Crystal & Space group & System & Theory & Remark & Result & experiment \\
\hline
PbScO₂F & P2₁/m & - & GGA-PBEsol & without LO-TO splitting & highest Γ-point phonon frequency 549 cm^-1 & - \\
Co3Si & P63/mmc & +2.4% uniaxial strain along [0001] & r²SCAN & - & a-axis lattice constant 4.867 Å; c-axis length 4.003 Å; crystallographic density D_x 8.287 g/cm3; ⟨d_NN⟩ 2.429 Å; shortest Co nearest-neighbour distance 2.427 Å; longest Co bond length in the first coordination shell 2.447 Å & unstrained Co3Si (P63/mmc): a = 4.98, c = 4.07 Å (powder) \\
Cr3WSb8 & P422 & -1.2% biaxial strain in the (110) plane & PET-OMat-S (machine-learned potential) & without LO-TO splitting & highest Γ-point phonon frequency 274 cm^-1 & - \\
MgCd₂HgS₄ & Pm & - & MS-PBEl & - & directionally averaged hole effective mass (harmonic mean) 0.439 m_e & - \\
WC-type niobium nitride & P-6m2 & pressure: 7.5 GPa & r²SCAN & - & near-Fermi-level density of states (DOS, window half-width ≈ 0.2 eV) 0.091 states/eV per atom; VRH shear modulus G 239.9 GPa; Hill-averaged Young's modulus 589.9 GPa; C11 645.2 GPa; C12 241.5 GPa; C13 162.2 GPa & NbN (hexagonal epsilon-NbN, P63/mmc) at ambient pressure: shear modulus 200.5 GPa (ceramic, 300 K, ultrasonic interferometry); NbN (ε, hexagonal, P63/mmc) at ambient pressure: Young's modulus 483.4 GPa \\
NbWMo₄ & Cmmm & - & optB86b-vdW & - & near-Fermi-level density of states (DOS, window half-width ≈ 0.2 eV) 0.511 states/eV per atom & - \\
InPbSb & P6₃mc & - & r²SCAN & doubtful & near-Fermi-level density of states (DOS, window half-width ≈ 0.2 eV) 0.301 states/eV per atom & - \\
Ge₃Si₂C & I-4m2 & (001) biaxial strain, ε = -0.5% & GFN1-xTB (tight binding) & - & theoretical band gap E_g 0.00 eV & - \\
Hg₄ZnSe₂Te₃ & R3m & - & rev-vdW-DF2 & - & enthalpy of formation -0.22 eV per atom & - \\
TiRu₄Pt & F-43m & keeping the TiCo₄Pt lattice & r²SCAN+rVV10 & - & theoretical band gap E_g 0.00 eV & - \\
Pb2AlTaO6 & Fm-3m & at 3 GPa & GAM & - & lowest zone-center optical phonon frequency (negative if imaginary) 39.65 cm^-1 & - \\
MgYInCu & F-43m & - & r²SCAN & - & V/N 21.1 Å^3/atom & - \\
Ti₂NbC₂Si & P-6m2 & - & r²SCAN & - & bulk resistivity at room temperature 56.6 μΩ cm & - \\
KCaI₂Br & P1 & - & r²SCAN & - & longest Ca bond length in the first coordination shell 3.203 Å & - \\
Y2Ru2Zn & Immm & +3.6% shear strain between [010] and [100] & HSE & - & theoretical band gap E_g 0.00 eV & - \\
RuCu₂ & Cmcm & - & r²SCAN & - & near-Fermi-level density of states (DOS, window half-width ≈ 0.4 eV) 0.943 states/eV per atom; polarization-averaged intraband plasma energy 3.955 eV; direction-averaged ρλ 9.708 10⁻¹⁶ Ω m² & - \\